## ordered KW1.5Mo1.5Se3 (Pm)
DFT-r2SCAN results
magnetization M: 0.00 μB per atom

## EuCuAs (europium copper arsenide) (I41md)
DFT-r2SCAN results
magnetization M: 2.33 μB per atom
observed: EuCuAs (hexagonal Ni2In-type, P63/mmc): saturation moment per atom 2.333 μB (single crystal, in a saturating field, 2 K, vibrating sample magnetometry)

## double perovskite Cs2NaFeCl6 (Fm-3m)
r²SCAN+U+rVV10 results
magnetization M: 0.00 μB per atom

## Ba2BeBiN (barium beryllium bismuth nitride) (Cmcm)
r²SCAN+rVV10 results
magnetization M: 0.00 μB per atom

## LiMg2Tl (Fm-3m)
DFT-PBE results
magnetization M: 0.00 μB per atom

## Ba5Ta4S15 (barium tantalum sulfide) (C2/c)
DFT-r2SCAN results
magnetization M: 0.00 μB per atom

## intermetallic CaTi2Ga4 (I4/mmm)
DFT-r2SCAN results
remark: the magnetic order is undecided
magnetization M: 0.36 μB per atom

## intermetallic Mn2Ni4InSn (P4/mmm)
DFT-r2SCAN results
magnetization M: 1.14 μB per atom

## Be2Ga2O5 (C2/c)
DFT-r2SCAN results
magnetization M: 0.00 μB per atom

## ScAsO4 (Cmmm)
DFT-PBE results
magnetization M: 0.00 μB per atom

## intermetallic Ca3Ni9Zn4In2 (Amm2)
DFT-r2SCAN results
magnetization M: 0.00 μB per atom

## Na3CrF6 (sodium chromium fluoride) (Fm-3m)
r²SCAN+U results
magnetization M: 0.30 μB per atom

## PbSiF6 (R-3)
DFT-r2SCAN results
magnetization M: 0.00 μB per atom

## V4Rh7Ga4 (P-43m)
DFT-r2SCAN results
magnetization M: 0.00 μB per atom

## ThOF2 (P63/mmc)
DFT-r2SCAN results
magnetization M: 0.00 μB per atom

## KTaB2O6 (Pmn21)
DFT-PBE results
magnetization M: 0.00 μB per atom

## NaGaIrO5 (C2/c)
r²SCAN+rVV10 results
magnetization M: 0.00 μB per atom

## CaO6 (calcium oxide) (I-42d)
DFT-r2SCAN results
magnetization M: 0.00 μB per atom

## beta-As2Te3
DFT-PBE results
magnetization M: 0.00 μB per atom

## Ti3RhPt2Ge3 (titanium rhodium platinum germanide) (Imm2)
DFT-r2SCAN results
magnetization M: 0.00 μB per atom

## K2YIO6 (Fm-3m)
DFT-PBE results
magnetization M: 0.00 μB per atom

## Li8Ni15Sn4O27 (P1)
r²SCAN+U results
remark: the magnetic order is undecided
magnetization M: 0.04 μB per atom

## Y7As3 (yttrium arsenide) (P63mc)
DFT-PBE results
magnetization M: 0.05 μB per atom

## LaCeSb (I4/mmm)
DFT-r2SCAN results
magnetization M: 0.38 μB per atom